Within DFT-r2SCAN, Cd₃SSeTe in P3m1, No. 156 is found to have an average DOS within approximately ±0.2 eV of the Fermi level of 0.153 states/eV per atom.

MgPb₄Se₃Te₂ in Cm, No. 8 (shear strain of +0.75% between the [100] and [010] directions) was studied in SevenNet-l3i5 (machine-learned potential), where its E_strain equals 0.065 meV/atom and its σ_shear equals 0.092 GPa.

Within DFT-HSE06, CaH₁₂O₆I₂ in P321, No. 150 (fixed CaH₁₂O₆Br₂ cell) is found to have a calculated direct band gap of 5.040 eV.

anatase HfO₂ was studied in DFT-PBE, where its shear modulus (VRH average) equals 50.18 GPa, its polycrystalline Young's modulus (Hill) equals 138.1 GPa, its energy difference ΔE with respect to the P21/c phase equals -6.51 meV/atom, its Poisson's ratio (Voigt–Reuss–Hill average) equals 0.376 and its polycrystalline longitudinal sound velocity equals 5.530 km s⁻¹. Experiment gives HfO2 (P21/c) a shear modulus of 109.2 GPa (powder, sonic resonance at room temperature). Experiment gives HfO2 (monoclinic, P21/c) a Young's modulus of 240 GPa (298 K). Experiment gives HfO2 (phase not stated) a Poisson's ratio of 0.2.

Cd₅ZnSSe₅ in Pm, No. 6 was studied in DFT-PBE, where its hole eff. mass (directional harmonic avg.) equals 0.170 m0.

diamond-cubic Ge (at a pressure of 1.5 GPa) was studied in DFT-HSE06, where its calculated bandgap equals 0.86 eV.

In2Ga2SeTe3 in Fmm2 (at 6 GPa) was studied in DFT-PBE, where its a equals 6.580 Å, its b equals 11.04 Å, its c equals 11.08 Å, its crystallographic density Dx equals 6.852 g cm⁻³, its average distance from each atom to its closest neighbor equals 2.742 Å and its shortest Ga nearest-neighbour distance equals 2.461 Å.

Within SevenNet-l3i5 (machine-learned potential), the niobium aluminum nitride NbAlN₂ in P6̄, No. 174 is found to have a lowest Γ-point phonon frequency excluding acoustic modes (imaginary reported as negative) of 162.9 1/cm.

MgCd₂SSe₂ in Imm2, No. 44 ((001) biaxial strain, ε = -3.6%) was studied in DFT-PBE, where its volume equals 26.6 A^3/atom.

Within DFT-PBEsol, AgCuNiSn intermetallic in F4̄3m, No. 216 is found to have an average DOS within approximately ±0.2 eV of the Fermi level of 0.458 states/eV per atom and an avg. Fermi velocity vF of 7.140 10⁵ m/s.

the cadmium mercury zinc telluride Cd₂HgZnTe₄ in P3m1, No. 156 was studied in DFT-PBE, where its lowest Γ-point phonon frequency excluding acoustic modes (imaginary reported as negative) equals 18.98 1/cm.

BaCaTi2O6 in Amm2 was studied in SevenNet-l3i5 (machine-learned potential), where its heat of formation equals -3.10 eV atom⁻¹.